First-principles data

Calculations on NaCuS4 (P2/m, monoclinic) with DFT-r2SCAN yield a calculated VBM–CBM gap of 0.00 eV. Calculations on Bi8GaB23S48 (P1, triclinic) with r2SCAN+rVV10 yield a calculated VBM–CBM gap of 2.40 eV. Calculations on MgZnO2 (R-3m, rhombohedral) with DFT-HSE06 yield a calculated VBM–CBM gap of 4.11 eV. In experiments on MgZnO2 (alloy, P63mc), the band gap is 4.5 eV (film). With DFT-HSE06, we obtain for WOSBr (C2, monoclinic) a calculated VBM–CBM gap of 1.57 eV. With DD-RSH-CAM with spin-orbit coupling, we obtain for MgGeN2 (I-42d, tetragonal) a calculated VBM–CBM gap of 4.65 eV. Experiment gives MgGeN2 (Pna21) a band gap of 4.28 eV (film, optical transmittance). Calculations on CsHgSbSe3 (Cmcm, orthorhombic) with DFT-HSE06 yield a calculated VBM–CBM gap of 0.97 eV. Experimentally, it has a band gap of 1.6 eV (powder, diffuse reflectance). Calculations on hexagonal perovskite CsCdCl3 with DFT-HSE06 yield a calculated VBM–CBM gap of 4.01 eV. As measured, it has an optical gap of 4.75 eV (optical absorption). With DFT-r2SCAN, we obtain for CaRhIn2 (Cmcm, orthorhombic) a calculated VBM–CBM gap of 0.00 eV. With DFT-HSE06, we obtain for Rb2HfBr6 (P-3m1, trigonal) a calculated VBM–CBM gap of 4.26 eV. With DFT-HSE06, we obtain for Cs2AlH5 (P4/mmm, tetragonal) a calculated VBM–CBM gap of 3.16 eV. With GW (G0W0@r2SCAN), we obtain for Hg2WO4 (C2/c, monoclinic) (start: r²SCAN) a calculated VBM–CBM gap of 3.02 eV. With DFT-r2SCAN, we obtain for CsNaHfF6 (F-43m) a calculated VBM–CBM gap of 8.33 eV. Calculations on NbTe4I (P-1) with DFT-HSE06 yield a calculated VBM–CBM gap of 0.74 eV. With DFT-HSE06, we obtain for RbZn2AsTe (P3m1) a calculated VBM–CBM gap of 1.30 eV. Calculations on Rb2BiH (Pnma, orthorhombic) with G0W0 with spin-orbit coupling yield a calculated VBM–CBM gap of 1.38 eV. Calculations on demicheleite-(I) (BiSI) (start: PBE) with GW (G0W0@PBE) yield a calculated VBM–CBM gap of 2.48 eV. When it is measured, the band gap is 1.63 eV (band-edge photoluminescence peak at room temperature). Calculations on InSeCl (P3m1, trigonal) with DFT-HSE06 yield a calculated VBM–CBM gap of 2.75 eV. Calculations on Li2Be(CN2)2 (P42/mcm) with DFT-HSE06 yield a calculated VBM–CBM gap of 5.30 eV. With DFT-HSE06, we obtain for MgHgAsO4 (P-1, triclinic) a calculated VBM–CBM gap of 3.99 eV. With DFT-r2SCAN, we obtain for Tl2Sn2S3 (C2/c, monoclinic) a calculated VBM–CBM gap of 1.00 eV. With DFT-r2SCAN, we obtain for BHS2 (Cc, monoclinic) a calculated VBM–CBM gap of 2.96 eV. Calculations on HfZrO4 (I-4m2) with DFT-r2SCAN yield a calculated VBM–CBM gap of 4.64 eV. With DD-r2SCANH with spin-orbit coupling, we obtain for Cs2NiCl6 (Fm-3m, cubic) a calculated VBM–CBM gap of 2.90 eV. Calculations on CdZnGe2O6 (C2/c, monoclinic) with DFT-HSE06 yield a calculated VBM–CBM gap of 3.55 eV.